1. monoclinic Li47N11Te7 (space group #8): HSE06 calculated Eg^dir 3.12 eV
2. brucite-type manganese(II) hydroxide: HSE06 calculated Eg^dir 3.36 eV
3. monoclinic RbAu2TaSe4 (space group #3): HSE06 calculated Eg^dir 2.40 eV
4. tetragonal Na3MnNH2 (space group #129): r²SCAN+rVV10 calculated Eg^dir 0.20 eV
5. rhombohedral lanthanum lutetium oxide (LaLuO3) (space group #167): PBE calculated Eg^dir 3.91 eV; vs measured: LaLuO3 (perovskite, Pnma): optical gap = 5.6 eV
6. orthorhombic CsPaSe3 (space group #62): HSE06 calculated Eg^dir 2.39 eV
7. tetragonal barium trisulfide (BaS3) (space group #113): HSE06 calculated Eg^dir 2.47 eV; vs measured: BaS3 (P-421m): optical gap = 2.6 eV (give or take 0.1, at room temperature, from a Tauc plot of transmittance, on a polycrystalline film)
8. half-Heusler TaFeSb (space group F-43m): HSE06 calculated Eg^dir 2.44 eV
9. Ca3AlSb3 (space group Cmce): HSE06 calculated Eg^dir 0.94 eV, bandgap calculated with spin–orbit coupling (SOC) 0.73 eV; vs measured: Ca3AlSb3 (Pnma): band gap = 0.65 eV
10. Y2NBr3 (space group C2/m): HSE06 calculated Eg^dir 3.24 eV
11. tetragonal dysprosium arsenate (DyAsO4) (space group #141): HSE06 (remark: 4f levels left out) calculated Eg^dir 6.27 eV
12. Co2PtS3 (space group P42/mmc): r²SCAN+rVV10 calculated Eg^dir 0.84 eV